OFR2 predicts that LiY2AuO2Te2 (P-4m2) (+0.8% [100] uniaxial strain) (remark: doubtful: the cell isn't fully relaxed) has a calculated E_gap of 0.8 eV.
r2SCAN+SOC predicts that CaYAu2Ga4 (Amm2) has a calculated E_gap of 0.0 eV.
HSE gives RbZn2BO3Cl2 (R32) a calculated E_gap of 5.6 eV. In experiments on it, the optical gap is 6.26 eV (UV absorption).
TM predicts that Hf2NbSe2Te4 (P3m1) has a calculated E_gap of 0.0 eV.
rSCAN predicts that TaNbMo2 (P4/mmm) has a calculated E_gap of 0.0 eV.
r²SCAN gives Sn2GeSi (Pmm2) (P = 0.5 GPa) a calculated E_gap of 0.0 eV.
HSE predicts that Lu2C3N6 (R-3c) has a calculated E_gap of 5.4 eV.
rev-vdW-DF2 predicts that Pb3ZnSn2Te6 (Amm2) has a calculated E_gap of 0.0 eV.
SCAN+rVV10 gives CsKAuAs (Ama2) (with the lattice vectors of RbKAuAs) a calculated E_gap of 1.3 eV.
HISS gives CoMgSb (F-43m) a calculated E_gap of 0.0 eV.
LDA predicts that Y4Al2O (I4/mmm) (with the lattice vectors of Y4In2O) has a calculated E_gap of 0.0 eV.
r²SCAN gives Ag2AuTlTiSe4 (P-42m) a calculated E_gap of 1.2 eV.
r²SCAN predicts that TlAlPAs (Cc) has a calculated E_gap of 0.8 eV.
evGW0@r2SCAN gives Al2ZrO5 (Cmcm) (ε_biax = +1% in the (001) plane, all other strains zero) a calculated E_gap of 7.3 eV.
GGA-PBEsol predicts that zinc-blende AlP (F-43m) (+1% biaxial strain in the (110) plane) has a calculated E_gap of 1.4 eV. Experiment gives unstrained AlP (F-43m) a band gap of 2.45 eV (300 K, indirect).
HSE gives Mo2WRu3Ni6 (C2/m) (under biaxial strain of -2.4% in the (001) plane) a calculated E_gap of 0.0 eV.